First-principles data

At the r2SCAN meta-GGA level, strontium copper oxide (SrCu2O3) [Cmmm] shows a lattice parameter a of 3.927 Å, a lattice parameter b of 11.48 Å and a lattice constant c of 3.512 Å. Experimentally, it has a = 3.93 Å (290 K, powder X-ray diffraction, on the paper's own axes). At the DFT (PBE) level, cadmium zinc selenide (Cd3ZnSe4) [P3m1] shows a lattice parameter a of 4.297 Å and a lattice constant c of 14.14 Å. According to DFT (PBEsol), TiSiO4 [Cmmm] has a lattice parameter a of 6.239 Å, a lattice parameter b of 6.296 Å and a lattice constant c of 2.783 Å. According to DFT (PBEsol), Br substituting for Se (site 4 of 4) in a sheet of BiSb3Se4Te2 (1 in 8) has a lattice parameter a of 4.203 Å, a lattice parameter b of 7.200 Å, a distance between the outermost atomic planes of 7.219 Å, a mean dopant–neighbour distance over the 3 closest atoms of 3.023 Å and a ΔA_atom/A_atom of 3.772 %. At the DFT (PBE) level, Cl at the S position (Cl_{S}) in PbMgSSe [R3m] (1 of 7 replaced) shows a lattice parameter a of 4.005 Å, a lattice constant c of 20.80 Å, a mean dopant–neighbour distance over the 3 closest atoms of 2.699 Å and a per-atom volume change ΔV/V0 of 0.954 %. At the DFT (PBE) level, a sheet of GeI2 shows a lattice parameter a of 4.300 Å and a distance between the outermost atomic planes of 3.489 Å. According to r2SCAN meta-GGA, Pt at the Cu position (Pt_{Cu}) (site 3 of 4) in Ag3Cu4Al3 intermetallic [P3m1] (Pt doping level: 25%) has a lattice parameter a of 2.815 Å, a lattice constant c of 21.44 Å, a mean dopant–neighbour distance over the 12 closest atoms of 2.793 Å and a per-atom volume change ΔV/V0 of 2.130 %. According to DFT (PBE), Zn at the Al position (Zn_{Al}) (site 2 of 2) in AlGa2N2P [Cm] (Zn doping level: 16.7%) has a lattice parameter a of 12.88 Å, a lattice parameter b of 3.353 Å, a lattice constant c of 8.210 Å, a mean dopant–neighbour distance over the 3 closest atoms of 2.165 Å and a per-atom volume change ΔV/V0 of 0.022 %. According to DFT (PBEsol), W at the Ta position (W_{Ta}) in ditantalum pentoxide [Cmmm] (1 of 8 replaced) has a lattice parameter a of 3.834 Å, a lattice parameter b of 13.00 Å, a lattice constant c of 3.857 Å, a mean dopant–neighbour distance over the 6 closest atoms of 1.946 Å and a per-atom volume change ΔV/V0 of -0.613 %. According to PBE+D3(BJ), As at the S position (As_{S}) (next to 3 Ta) in TaMoS2Se2 [P3m1] (1 of 8 replaced) has a lattice parameter a of 3.291 Å, a lattice constant c of 12.38 Å, a mean dopant–neighbour distance over the 3 closest atoms of 2.575 Å and a per-atom volume change ΔV/V0 of 0.382 %. According to DFT (PBE), PdNiSi [P31m] has a lattice parameter a of 6.155 Å and a lattice constant c of 3.504 Å. At the DFT (PBE) level, a free-standing 2D crystal of SnGeS2Se2 shows a lattice parameter a of 3.664 Å, a lattice parameter b of 12.67 Å, a mean nearest-neighbour (NN) spacing of 2.538 Å, a distance between the outermost atomic planes of 3.205 Å and an average bond length from Se to its 3 closest atoms of 2.634 Å.